formula  space group  case  theory  remark  result  measured
AlNbHf2  Cmcm, no. 63  (010) surface  r2SCAN meta-GGA  -  work function 4.56 eV  -
AlTi2HfN  Cmcm, no. 63  -  r2SCAN meta-GGA  -  density 7.10 g/cm³; energy above competing phases -1 meV/atom; cohesive energy 5.90 eV/atom; states at Fermi level 0.45 per eV per atom  -
Na3InS3  C2/c  -  r2SCAN meta-GGA  -  computed band gap 2.84 eV  -
WBSe  R-3m, no. 166  -  r2SCAN+rVV10  -  volume 14.3 Å³ per atom  -
K2ZnGeTe4  I-42m  -  r2SCAN meta-GGA  -  net magnetic moment 0.00 μB per atom  -
Sc5SbTe4  I4/m, no. 87  -  linear response in r2SCAN  -  electron-phonon coupling λ 0.56  -
Nb2Co  I4/mcm  (312) surface, no spin  r2SCAN meta-GGA  -  surface energy 2.72 J/m²  -
Cu6Au5Si  Immm  -  r2SCAN meta-GGA  -  volume 14.2 Å³ per atom  -
Fe2Zr3Si3  Cmcm, no. 63  -  r2SCAN meta-GGA  -  chroma C* 2; lightness L* 74.7; redness a* 0.00; yellowness b* 2; least plasma energy over polarisations 1.48 eV; ratio of the second-greatest to the greatest of the three principal plasma energies 0.95  -
GdLa3O  Pm-3m, no. 221  -  Boltzmann equation in r2SCAN  -  share of the lattice thermal conductivity that is tunnelling between modes at 300 K by the Boltzmann equation in r2SCAN 2.00 %; mean width of the phonons, as a share of their frequency, at 300 K by the Boltzmann equation in r2SCAN 1.20 %  -
ZnLiPS4  I-4, no. 82  -  HSE06 hybrid DFT  -  computed band gap 3.80 eV  optical gap = 3.38 eV (at an unstated temperature)
YHfPt6  P4/mmm  -  r2SCAN meta-GGA  -  volume 16.6 Å³ per atom  -
MgBeSe2  I-42d  -  r2SCAN+rVV10  -  lattice thermal conductivity along a at 300 K by the Boltzmann equation in r2SCAN 19.42 W/(m K); lattice thermal conductivity along b at 300 K by the Boltzmann equation in r2SCAN 19.42 W/(m K); lattice thermal conductivity along c at 300 K by the Boltzmann equation in r2SCAN 17.01 W/(m K); free path beyond which half of the heat is carried at 300 K by the Boltzmann equation in r2SCAN 108.1 nm; mean lattice thermal conductivity with one isotope of each element at 300 K by the Boltzmann equation in r2SCAN 20.45 W/(m K); share of the heat-carrying phonons' scattering that is by four-phonon collisions at 300 K by the Boltzmann equation in r2SCAN 7.4 %  -
antiperovskite RhFe3N  -  wavelength: 5000, thickness: 10  r2SCAN meta-GGA  -  least plasma energy over polarisations 3.29 eV; ratio of the second-greatest to the greatest of the three principal plasma energies 1; reflectance at 5000 nm 86 %; plasmonic quality −ε1/ε2 at 5000 nm 0.67; lightness L* 76; redness a* -2  -
MnSrSbF  P4/nmm, no. 129  -  r2SCAN meta-GGA  -  largest atomic moment 4.12 μB; magnetisation 0.00 T; lead of parallel spins over the best other order -347 meV per magnetic atom  -
PtGeTe  P213, no. 198  -  r2SCAN's bands fitted to HSE06's (with spin-orbit coupling)  -  band gap of the bands used, in HSE06 with spin-orbit coupling 0.51 eV  -
Ni7Ge  Fm-3m  -  DFT (PBEsol)  -  formation energy -0.15 eV per atom  -
TaNaN2  I-42d, no. 122  -  r2SCAN meta-GGA  -  formation energy -1.08 eV per atom  -
Ag2HgGeTe4  I-42m  temperature: 300  HSE06 hybrid DFT  k-mesh untested  lattice thermal conductivity in its best direction at 300 K by the Boltzmann equation in HSE06 0.88 W/(m K); mean lattice thermal conductivity with one isotope of each element at 300 K by the Boltzmann equation in HSE06 0.89 W/(m K); lattice thermal conductivity along a at 300 K by the Boltzmann equation in HSE06 0.88 W/(m K); lattice thermal conductivity along b at 300 K by the Boltzmann equation in HSE06 0.88 W/(m K); lattice thermal conductivity along c at 300 K by the Boltzmann equation in HSE06 0.87 W/(m K)  -
InRbTe2  I4/mcm, no. 140  -  strained cells' levels (r2SCAN, without spin-orbit coupling)  -  holes' deformation potential 0.9 eV  -
Sc2Sn2O7  P21/c  -  r2SCAN meta-GGA  -  bulk modulus 120 GPa  -
VMnCuO4  Cmcm, no. 63  -  HSE06 hybrid DFT  -  net magnetic moment 0.00 μB per atom  -
HgGeSe  P21/m, no. 11  (110) surface  r2SCAN+rVV10  -  work function 4.08 eV  -
GaCuCl4  P-42c, no. 112  -  r2SCAN meta-GGA  -  density 3.05 g/cm³; energy above competing phases -32 meV/atom; cohesive energy 3.10 eV/atom  -
K2PbBe2F8  R-3m  -  r2SCAN+rVV10  -  bulk modulus 55 GPa  -
Zr3InN2  P63/mmc, no. 194  (10-12) surface  r2SCAN meta-GGA  -  work function 3.26 eV  -
Tl4GeS4  Cc  -  DD-r2SCANH with spin-orbit coupling  -  computed band gap 2.37 eV  Tl4GeS4 (phase not stated): band gap = 2.1 eV
CoPdSb2  P-3m1  (01-12) surface  r2SCAN+rVV10  -  surface energy 1.22 J/m²  -
CoTaP  Pnma, no. 62  -  r2SCAN meta-GGA  -  volume 12.5 Å³ per atom  -
Mg3V2O8  Cmce  -  r2SCAN+U  -  formation energy -2.77 eV per atom  -
NiCu2O3  Pmmn, no. 59  -  r2SCAN+U  -  formation energy -0.93 eV per atom  -
Cu7Ni  Fm-3m, no. 225  -  r2SCAN meta-GGA  -  redness a* less yellowness b* -7.5  -